Simulation summary

Calculations on zinc-blende Si0.5Ge0.5 with GFN1-xTB (tight binding) yield a volume per atom of 23 A^3/atom.

With DFT-r2SCAN, we obtain for Cd2ZnSeTe2 [Imm2] a volume per atom of 31 A^3/atom.

With RPBE, we obtain for Pt3Ni3Ge2Si [No. 6] a volume per atom of 14 A^3/atom.

With DFT-PBE, we obtain for CoCu [No. 12] a volume per atom of 11 A^3/atom.

In experiments on Si (Fd-3m), the volume is 20.02 Å³/atom (diffraction). Calculations on silicon with DFT (LDA) yield a volume per atom of 20 A^3/atom.

Calculations on VNbO4 [F222] with SevenNet-l3i5 (machine-learned potential) yield a volume per atom of 13 A^3/atom.

With DFT-PBEsol, we obtain for Pd3Pt5 [No. 139] a volume per atom of 15 A^3/atom.

With DFT-PBEsol, we obtain for InGaAlSb3 [Imm2] a volume per atom of 31 A^3/atom.

When AlSb (F-43m) is measured, the volume is 28.86 Å³/atom (diffraction). With r2SCAN+D3(BJ), we obtain for aluminum antimonide a volume per atom of 29 A^3/atom.

Calculations on WMoSe3Te [No. 156] with PET-OMAD-S+D3(BJ) (machine-learned potential) yield a volume per atom of 20 A^3/atom.

With DFT-PBEsol, we obtain for HfZrSi2 [Pmn21] a volume per atom of 17 A^3/atom.

Calculations on Al2Ni [No. 15] with DFT-PBE yield a volume per atom of 13 A^3/atom.

With MACE-MPA-0 (machine-learned potential), we obtain for HfWTe8 [No. 89] a volume per atom of 30 A^3/atom.

With DFT-PBE, we obtain for InHCl2 [P4/mmm] a volume per atom of 25 A^3/atom.

With DFT-PBEsol, we obtain for Pb3SeTe2 [P-3m1] a volume per atom of 32 A^3/atom.

Calculations on ordered InSe0.5S0.5 [No. 160] with SevenNet-l3i5+D3(BJ) (machine-learned potential) yield a volume per atom of 28 A^3/atom.

Calculations on MgCd2O3 [No. 156] with DFT-PBEsol yield a volume per atom of 15 A^3/atom.

When NiFe (P4/mmm) is measured, the volume is 11.49 Å³/atom (diffraction). With DFT-PBE, we obtain for NiFe [P4/nmm] a volume per atom of 11 A^3/atom.

Measurements on CsCdBr3 (Pm-3m) find a volume of 30.28 Å³/atom (diffraction). With DFT-PBEsol, we obtain for cubic perovskite caesium cadmium bromide a volume per atom of 33 A^3/atom.

In experiments on HfO2 (P21/c), the volume is 11.53 Å³/atom (diffraction). With DFT-PBEsol, we obtain for anatase HfO2 [I41/amd] a volume per atom of 14 A^3/atom.

Calculations on Pb2HfZrO6 [No. 99] with DFT-PBEsol yield a volume per atom of 14 A^3/atom.

Measurements on HfGeO4 (I41/a) find a volume of 10.34 Å³/atom (diffraction). Calculations on hafnium germanate [No. 65] with MACE-MPA-0 (machine-learned potential) yield a volume per atom of 11 A^3/atom.

Calculations on Ge3Si [P-4m2] with DFT-PBEsol yield a volume per atom of 22 A^3/atom.

Experiment gives PtP2 (Pa-3) a volume of 15.40 Å³/atom (diffraction). With DFT-PBE, we obtain for pyrite platinum diphosphide a volume per atom of 16 A^3/atom.